DFT results

Q: What does SevenNet-0 (machine-learned potential) give for the Rh-Mg-In compound Rh₃Mg₂In in P4/mmm?
A: The V/N is 15.8 Å3/atom.

Q: What does SevenNet-0+D3(BJ) (machine-learned potential) give for C₇H₄BrNSe in P2₁?
A: The formation energy per atom is 0.06 eV atom⁻¹.

Task: estimate the DFT-PBEsol result for the Co-Pd compound CoPd₅ in Cmmm (at 2.5 GPa).
Answer: V/N 13.8 Å3/atom

Q: What does DFT (r2SCAN) give for the Pt-In compound Pt₃In₂ in P6₃/mmc (+1.8% shear strain between [0001] and [11-20])?
A: The electronic density of states near the Fermi level (within about 0.4 eV) is 0.209 states/eV per atom, the E(ε) − E(0) is 0.821 meV/atom and the τ is 0.777 GPa.

Q: What does DFT-PBEsol give for the Eu-Zn-Al compound Eu₂Zn₇Al in P4̄m2 (+1% uniaxial strain along [110])?
A: The mean ε_trans is -0.314 %.

Q: What does rev-vdW-DF2 give for SnSTe in Pm (Pm order with 43% unlike pairs)?
A: The computed band gap E_g is 0.00 eV.

Task: estimate the rev-vdW-DF2 result for SnZnO₂ (tin zinc oxide) in P2₁/m.
Answer: V/N 15.4 Å3/atom

Task: estimate the r²SCAN-L result for YNi2Mg3 in P6/mmm.
Answer: formation energy per atom -0.14 eV atom⁻¹

Q: What does DFT (r2SCAN) give for WAlO₄ (tungsten aluminum oxide) in Immm (at 10 GPa) (remark: doubtful: the cells may differ in a second way, such as a distortion that only some of them made, so their differences needn't come from the stated change)?
A: The V/N is 9.7 Å3/atom.
Experiment gives WAlO4 (C2/m) at ambient pressure a volume of 9.78 Å³/atom (diffraction).

Q: What does DFT (r2SCAN) give for full-Heusler FeCo₂Ge?
A: The electronic density of states near the Fermi level (within about 0.2 eV) is 0.155 states/eV per atom, the ⟨v_F⟩ is 9.775 10⁵ m/s, the spin polarization near the Fermi level is 93.36 % and the largest single-site spin moment (m_max) is 3.103 Bohr magnetons.

Task: estimate the hybrid DFT (HSE06) result for In₂TiCl₆ (indium titanium chloride) in P3̄m1.
Answer: computed minimum direct band gap 2.398 eV

Task: estimate the hybrid DFT (HSE06) result for tetragonal pentatungsten trisilicide (at 12 GPa).
Answer: V/N 13.7 Å3/atom